DFT results

ordered PtSi0.5Ge0.5 (Pmc21, no. 26) | HSE06 hybrid DFT | K0: 176 GPa
ordered SnS1.5Te0.5 (Pm, no. 6) | r2SCAN+D3(BJ) | E_form: -0.4 eV/atom
Cd2 Mg1 O3 (P-3m1, no. 164), +1.5% biaxial strain in the (0001) plane, other dimensions held | HSE06 hybrid DFT | calculated VBM–CBM gap: 1.9 eV
Au1 Cr1 S2 (R-3m, no. 166), +1% biaxial strain in the (10-10) plane | DFT (PBEsol) | volume per atom: 18 Å^3/atom [observed: unstrained Au1 Cr1 S2 (R3m): volume = 18.78 Å³/atom (diffraction)]
ZrSe2 (Pbca) | HSE06 hybrid DFT | calculated VBM–CBM gap: 1.3 eV [observed: ZrSe2 (P-3m1): band gap = 1.12 eV (single crystal, optical absorption)]
Ba1 Li1 Mg2 (P4/mmm, no. 123) | DFT (PBEsol) | volume per atom: 31 Å^3/atom
Ni2 Sb1 Sn1 (P-6m2, no. 187) | r2SCAN meta-GGA | intrinsic resistivity at 300 K: 8 μΩ cm
Ag1 Ni2 Pd1 Sn2 (Cmmm, no. 65) | PBEsol+SOC | density of states within about 0.2 eV of the Fermi energy: 0.522 states/eV per atom
Ga2 Hf3 N2 Nb1 (P3m1, no. 156) | HSE06 hybrid DFT | density of states within about 0.2 eV of the Fermi energy: 0.353 states/eV per atom
O4 Si1 Zn2 (Cmmm, no. 65) | HSE06 hybrid DFT | calculated VBM–CBM gap: 3.8 eV [observed: O4 Si1 Zn2 (willemite, R-3): band gap = 5.4 eV]
C1 Sb1 Zr6 (R-3, no. 148), on the lattice of Ti6CSb | DFT (PBEsol) | intrinsic resistivity at 300 K: 77 μΩ cm
PbAt2 (Cmc21) | r2SCAN+rVV10 | volume per atom: 45 Å^3/atom
LuCoH6 (R-3m) | r2SCAN meta-GGA | directional harmonic mean hole mass ⟨1/mh*⟩⁻¹: 0.338 m0
Hg4 Se5 Sn1 (I-4, no. 82) | MACE-MPA-0 (machine-learned potential) | softest optical mode frequency at q = 0 (negative if unstable): 10.98 cm^-1
As2 Au2 Ca1 Sr1 (Imm2, no. 44) | DFT (PBEsol) | calculated VBM–CBM gap: 0.0 eV
Mg4ZnS2Te3 (Imm2) | r2SCAN meta-GGA | mean electronic dielectric constant ε∞: 5.021 | polarization-averaged long-wavelength refractive index: 2.241
C2 S1 Se1 V4 (P-6m2, no. 187) | DFT (PBEsol) | K0: 208 GPa
Cd2 S2 Se3 Zn3 (Imm2, no. 44), +1.5% biaxial strain in the (001) plane | r2SCAN meta-GGA | volume per atom: 24 Å^3/atom
B1 Br1 O3 Sn2 (P321, no. 150) | r2SCAN meta-GGA | average electron effective mass: 0.80 m0
Si2 Sn1 (I-4m2, no. 119) | GFN1-xTB (tight binding) | volume per atom: 25 Å^3/atom
B2 In3 P4 Sb1 (R3m, no. 160) | PET-OMat-S (machine-learned potential) | volume per atom: 20 Å^3/atom
B1 Hg2 Li1 Se4 (I-4, no. 82), +1.5% biaxial strain in the (001) plane | WC | volume per atom: 23 Å^3/atom
Ca2SrBr6 (P-62m) | HSE06+BSE | index of refraction n at a wavelength of 589 nm accounting for electron-hole attraction: 2.157
As1 La1 Mo1 N1 (P4/nmm, no. 129) | PET-OMat-S (machine-learned potential) | softest optical mode frequency at q = 0 (negative if unstable): -59.04 cm^-1